compound & symmetry & case & theory & remark & result & experiment \\
\hline
MnPt2Al & Cmmm & - & PET-OMat-S (machine-learned potential) & not the ground state; without LO-TO splitting & ω_max(Γ) 274 1/cm & - \\
AgCl6CoK2 & #164 & - & DFT-HSE06 & - & theoretical E_gap 2.41 eV & - \\
IrZn5Zr & #123 & - & DFT-HSE06 & - & theoretical E_gap 0.00 eV & - \\
TiCr2 & Fd-3m & at 8 GPa & r2SCAN-L & - & electronic density of states near the Fermi level (within about 0.2 eV) 0.534 states/eV per atom & - \\
Ga6InP7 & #119 & - & PET-OMat-S (machine-learned potential) & - & compression modulus 73 GPa & - \\
Au8MgZn2 & #12 & - & DFT-r2SCAN & - & heat of formation -0.25 eV/atom & - \\
minium (O4Pb3) & - & - & DFT-r2SCAN & - & lattice parameter along the a axis 8.902 Å; cell parameter along the c axis 6.645 Å; theoretical density 8.646 g/cm³; average nearest-neighbor distance 2.194 Å; distance from lead to the closest atom in its first coordination shell 2.156 Å; maximum distance from Pb to its first-shell neighbors 2.337 Å & a = 8.815, c = 6.565 Å (minium, 298 K, X-ray diffraction), density 9.1 g/cm³ (minium, given as specific gravity) \\
Ag3CuS2 & #88 & (001) in-plane biaxial strain of +1.6% & DFT-r2SCAN & - & theoretical E_gap 1.39 eV & unstrained Ag3CuS2 (tetragonal, I41/amd): band gap 1.05 eV (298 K, direct, approximate value) \\
Ti5MoFe6 & Immm & +3.6% uniaxial strain along [100], other dimensions held & DFT-r2SCAN & doubtful & magnetic moment per atom 0.20 μB/atom & - \\
Li2CaPH & Cmcm & - & HSEsol & - & theoretical E_gap 1.85 eV & - \\
As4W3 & #139 & - & PET-OMAD-S (machine-learned potential) & - & lowest Γ-point phonon frequency excluding acoustic modes (imaginary reported as negative) 64.28 1/cm & - \\
MgCdHg2Se4 & I-42m & +1% biaxial strain in the (110) plane & DFT-r2SCAN & - & atomic volume 28.8 Å3/atom & - \\
NbF5 & P4/n & - & r2SCAN+D3(BJ) & - & atomic volume 13.2 Å3/atom & NbF5 (C2/m): volume 14.72 Å³/atom (diffraction) \\
HfGeO4 & I41/a & - & DFT-r2SCAN & - & atomic volume 10.3 Å3/atom & volume 10.34 Å³/atom (diffraction) \\
α-CO & - & - & rev-vdW-DF2 & - & atomic volume 21.1 Å3/atom & - \\
AlCoPtTi & #216 & - & EAM (force field) & - & lowest Γ-point phonon frequency excluding acoustic modes (imaginary reported as negative) 128.3 1/cm & - \\
Ag4Sn3Se8 & R-3m & -2.4% biaxial strain in the (11-20) plane, other dimensions held & DFT (LDA) & - & theoretical E_gap 0.00 eV & - \\
NbGeC2 & P3m1 & -1% biaxial strain in the (0001) plane & DFT-r2SCAN & - & (0001) out-of-plane strain 0.576 % & - \\
Co3PtAl4 & Im-3m & - & PBEsol+SOC & - & magnetic moment per atom 0.16 μB/atom & - \\
AuPt5 & #123 & - & EAM (force field) & - & atomic volume 15.4 Å3/atom & - \\
AuBi2Pt & #164 & - & PET-OMat-S (machine-learned potential) & - & elastic tensor component C44 19.94 GPa; polycrystalline Poisson's ratio ν (Hill average) 0.378; vL (polycrystal) 2.855 km/s; transverse elastic wave velocity in the polycrystal 1.266 km/s; Debye temperature ΘD from the average sound velocity 145.2 K & - \\
Ca2ScBiO6 & Fm-3m & - & DFT-PBEsol & - & atomic volume 13.6 Å3/atom & - \\
Co4Fe3 & #146 & - & MACE-MPA-0 (machine-learned potential) & - & lowest Γ-point phonon frequency excluding acoustic modes (imaginary reported as negative) 112.5 1/cm & - \\
MnRhNiGa & Pmmm & - & SevenNet-0 (machine-learned potential) & - & atomic volume 13.4 Å3/atom & - \\